First-principles data

DFT (r2SCAN) gives TaZrC2 [Pmmn] a density of 10.25 g/cm³, a mean distance to the nearest neighbour of 2.251 Å, a lattice constant a of 3.227 Å, a lattice constant b of 4.583 Å, a lattice constant c of 6.486 Å and a mean distance from the Zr site to its 6 nearest neighbours of 2.323 Å.
r2SCAN+rVV10 gives Br4CsInRb2 [P2/m, monoclinic] a mean electron effective mass of 0.63 electron masses.
MACE-MPA-0 (machine-learned potential) predicts that Lu3MgO [Pm-3m, cubic] has a volume of 21.5 Å³ per atom.
optB88-vdW gives Pb2SeTe [Pmm2, orthorhombic] (remark: without LO-TO splitting) a highest zone-center phonon frequency of 86 cm⁻¹.
DFT (PBEsol) predicts that fcc La has a volume of 34.2 Å³ per atom. As measured, it has a volume of 37.03 Å³/atom (diffraction).
SCAN+rVV10 predicts that AgAl2PtTi2 [P-6m2, hexagonal] has a formation energy of -0.71 eV per atom.
optB88-vdW predicts that AgI [Cmme, orthorhombic] (remark: doubtful: it relaxed to a cell whose proportions differ from the given one's by over 8%) has a volume of 36.7 Å³ per atom. Experiment gives AgI (P6mm) a volume of 34.45 Å³/atom (diffraction).
hybrid DFT (HSE06) gives antiperovskite CFe3Zn a volume of 11.8 Å³ per atom.
DFT (LDA) gives SiTi3 [Pm-3m, cubic] (remark: doubtful: the average over energy may be far from the value at the Fermi level itself, and can even change the other way) a density of states within about 0.2 eV of the Fermi level of 1.269 states/eV per atom.
MACE-MPA-0 (machine-learned potential) gives Mg3PtAu2 [P4/mmm] a bulk modulus of 83 GPa.
PET-OMat-S (machine-learned potential) gives Ba2SSeTe2 [P1, triclinic] (under biaxial strain of +2.4% in the (001) plane) (remark: without LO-TO splitting) a highest zone-center phonon frequency of 299 cm⁻¹.
SG4 gives InLuScZn [I4/mmm, tetragonal] a computed band gap of 0.00 eV.